[DFT-LDA] tetragonal Ti4CoCu8Al3 (P4/mmm): DOS near E_F (about ±0.4 eV) = 0.883 states/eV per atom, spin polarization near E_F = -12.03 %, maximum site-projected spin moment = 1.179 μ_B
[rev-vdW-DF2] tetragonal LuFeNO (P4/mmm), AFM ↑↓↑↓: DOS near E_F (about ±0.4 eV) = 0.709 states/eV per atom, maximum site-projected spin moment = 3.310 μ_B, energy referenced to the calculation started from parallel spins = 83.62 meV per Fe atom
[optPBE-vdW] monoclinic TiVRh (P2/c): DOS near E_F (about ±0.4 eV) = 1.068 states/eV per atom
[DFT (PBEsol)] Cu2CdSnSeTe3 (Cm): DOS near E_F (about ±0.4 eV) = 0.132 states/eV per atom
[DFT (r2SCAN)] LaCu3O4 (Pm-3n), at 4 GPa: DOS near E_F (about ±0.4 eV) = 0.398 states/eV per atom
[vdW-DF-C09] orthorhombic Ti5CrMn6 (Immm), under 7.5 GPa: DOS near E_F (about ±0.4 eV) = 0.887 states/eV per atom
[DFT (r2SCAN)] tetragonal SrBi4O6Br2 (I4/mmm): DOS near E_F (about ±0.4 eV) = 0.138 states/eV per atom
[DFT (r2SCAN)] orthorhombic FeAlGe (Pnma): DOS near E_F (about ±0.4 eV) = 0.189 states/eV per atom, spin polarization near E_F = 67.66 %, G_VRH = 88.23 GPa, VRH Young's modulus = 221.0 GPa, maximum site-projected spin moment = 1.313 μ_B, energy difference ΔE with respect to the P4/nmm phase = 48.10 meV atom⁻¹
[DFT (r2SCAN)] orthorhombic LiCa5Ag5Sn (Imm2): DOS near E_F (about ±0.4 eV) = 0.507 states/eV per atom
[MN15-L] orthorhombic TiCoSi (Pnma), under 8 GPa: DOS near E_F (about ±0.4 eV) = 0.676 states/eV per atom
[DFT (r2SCAN)] monoclinic Ti8C2N3 (C2/m): DOS near E_F (about ±0.4 eV) = 0.507 states/eV per atom
[DFT (PBEsol)] PtNi (R-3m), spins alternating (10-11) planes: DOS near E_F (about ±0.4 eV) = 1.942 states/eV per atom, maximum site-projected spin moment = 0.134 μ_B, energy with respect to the ferromagnetically initialized state = 53.00 meV per Ni atom; vs expt.: Ni0.5Pt0.5 (alloy, Fm-3m): ordered moment 0.28 μB (for Ni, magnetic diffuse neutron scattering)
[optB88-vdW] ZrTaSn2S8 (P2/m), -1.2% biaxial strain in the (100) plane: DOS near E_F (about ±0.4 eV) = 0.213 states/eV per atom
[vdW-DF3-opt2] monoclinic C8H7Cl4N2O2 (P21/m), under 4.5 GPa: DOS near E_F (about ±0.4 eV) = 0.037 states/eV per atom
[r2SCAN+SOC] monoclinic Ga4AlBN4Sb2 (Cm): DOS near E_F (about ±0.4 eV) = 0.141 states/eV per atom
[DFT (r2SCAN)] ScAgZn4 (P63mc): DOS near E_F (about ±0.4 eV) = 0.480 states/eV per atom
[rev-vdW-DF2] Ti7NbS8 (P-6m2): DOS near E_F (about ±0.4 eV) = 0.414 states/eV per atom
[DFT (r2SCAN)] triclinic copper(II) tungstate, under 3 GPa: DOS near E_F (about ±0.4 eV) = 0.394 states/eV per atom
[r2SCAN+SOC] monoclinic SrCa5Pt3Li3 (Cm), under 2 GPa (remark: doubtful: the average over energy may be far from the value at the Fermi level itself, and can even change the other way): DOS near E_F (about ±0.4 eV) = 0.524 states/eV per atom
[hybrid DFT (HSE06)] Mo2CrRuN4 (P-3m1), P-3m1 order with 9% unlike pairs: DOS near E_F (about ±0.4 eV) = 0.498 states/eV per atom
[WC] fcc cobalt metal, all spins aligned parallel: DOS near E_F (about ±0.4 eV) = 1.156 states/eV per atom, spin polarization near E_F = -57.40 %, maximum site-projected spin moment = 1.649 μ_B; vs expt.: Co (cubic close-packed (fcc), nanocrystalline, Fm-3m): ordered moment 1.8 μB (film, 21.6 nm, for Co, 300 K, SQUID magnetometry)
[DFT (r2SCAN)] orthorhombic NbNi2Al8 (Immm), (100) biaxial strain, ε = +1.5% (remark: doubtful: the average over energy may be far from the value at the Fermi level itself, and can even change the other way): DOS near E_F (about ±0.4 eV) = 0.294 states/eV per atom
[DFT (PBEsol)] rhombohedral Ca4Co3Ir3Pb2 (R-3m), (0001) biaxial strain, ε = +2%: DOS near E_F (about ±0.4 eV) = 1.004 states/eV per atom, spin polarization near E_F = -35.94 %, maximum site-projected spin moment = 1.216 μ_B, ΔE vs. the undeformed cell = 8.237 meV atom⁻¹, mean in-plane stress σ_∥ (positive = tensile) = 3.607 GPa
[vdW-DF-cx] Sn3Si5C6Ge2 (P3m1): DOS near E_F (about ±0.4 eV) = 0.137 states/eV per atom
[DFT-LDA] cabriite (Pd2CuSn): DOS near E_F (about ±0.4 eV) = 0.469 states/eV per atom
[DFT (r2SCAN)] trigonal ordered MoReS1.5Te2.5 (P3m1), under 0.5 GPa: DOS near E_F (about ±0.4 eV) = 0.344 states/eV per atom, spin polarization near E_F = 25.67 %, maximum site-projected spin moment = 0.760 μ_B
[DFT-LDA] Pb3TaTi2O9 (P-3m1): DOS near E_F (about ±0.4 eV) = 0.246 states/eV per atom
[DFT (PBEsol)] cubic titanium mononitride (F-43m): DOS near E_F (about ±0.4 eV) = 0.456 states/eV per atom, energy per atom referenced to the WC-type structure = 27.24 meV atom⁻¹
[r2SCAN+D3(BJ)] trigonal ordered HfSe1.8Te0.2 (P3m1), (0001) biaxial strain, ε = -2%: DOS near E_F (about ±0.4 eV) = 0.139 states/eV per atom, ΔE vs. the undeformed cell = 9.728 meV atom⁻¹, mean in-plane stress σ_∥ (positive = tensile) = -2.954 GPa
[DFT-LDA] cubic MnRuZnGa (F-43m), up-up-down-down antiferromagnetic order: DOS near E_F (about ±0.4 eV) = 0.828 states/eV per atom, maximum site-projected spin moment = 2.604 μ_B, E − E(FM start) = 187.2 meV per Mn atom
[rev-vdW-DF2] trigonal WVSTe3 (P3m1), ↑↓↑↓ spin stacking of (0001) planes: DOS near E_F (about ±0.4 eV) = 0.444 states/eV per atom, maximum site-projected spin moment = 0.762 μ_B, energy difference E − E_FM (reference initialized as FM) = -0.06 meV per V atom
[DFT (PBEsol)] Ni5In2 (Cccm): DOS near E_F (about ±0.4 eV) = 1.018 states/eV per atom, G_VRH = 61.89 GPa, VRH Young's modulus = 164.8 GPa, ν (Hill average) = 0.331, speed of sound (longitudinal, polycrystalline) = 5.094 km s⁻¹, shear sound speed (polycrystalline) = 2.558 km s⁻¹